Formula; Symmetry; Case; Method; Remark; Result; measured
monoclinic Cd7S4TeSe2; Cm; -; PET-MAD-S 1.6 (machine-learned potential); -; ΔH_f -0.8 eV/atom; -
SrPt2ZnGa; I-4m2; -; PBEsol; -; "electronic density of states near the Fermi level (within about 0.2 eV) 0.430 states/eV per atom; direction-averaged ω_p 5.520 eV; in-plane Drude plasma frequency 5.673 eV; Drude plasma frequency for light polarized along c 5.202 eV; bulk resistivity × MFP, directional mean 12.57 10⁻¹⁶ Ω m²; product of resistivity and electron mean free path in the ab plane 11.76 10⁻¹⁶ Ω m²"; -
tetragonal Hf2TaIr; P4/mmm; -; optB88-vdW; -; "electronic density of states near the Fermi level (within about 0.2 eV) 0.881 states/eV per atom; avg. Fermi velocity v_F 3.794 10⁵ m/s"; -
wurtz-stannite MnCu2SiS4; -; -; PBEsol; -; maximum local spin moment 4.045 μB; ordered moment 4.1 μB (for Mn, give or take 0.1, at 2 K, by neutron diffraction, on a powder)
tetragonal RbMgAgTe2; I-4m2; -; mBEEF; -; effective mass of electrons 0.21 m_e; -
anti-ThCr2Si2-type Gd2BiO2; -; (001)-plane biaxial strain: -1%; SCAN+rVV10; -; "electronic density of states near the Fermi level (within about 0.2 eV) 0.118 states/eV per atom; degree of spin polarisation around E_F -2.81 %; maximum local spin moment 6.839 μB"; -
cubic perovskite SrHfO3; -; external pressure of 10 GPa; BLYP; without LO-TO splitting; maximum zone-center phonon frequency (no LO-TO splitting) 626 cm-1; -
cubic BaCaAuBi; F-43m; -; PBEsol; -; effective mass of electrons 0.11 m_e; -
ZrTiWSi6; P2; -; r2SCAN; -; "electron-phonon interaction constant lambda 0.262; electron mean free path at 300 K 13.86 nm"; -
C40 CrSi2; P6222; -2.4% uniaxial strain along [0001]; r2SCAN; -; computed band-gap energy 0.5 eV; unstrained CrSi2 (C40 hexagonal, P6222): band gap 0.35 eV (indirect)
tetragonal Ta4WRu; P4/mmm; -; PBEsol; without LO-TO splitting; maximum zone-center phonon frequency (no LO-TO splitting) 206 cm-1; -
trigonal HgAlSI; P3m1; -; rVV10; -; bulk modulus 24 GPa; -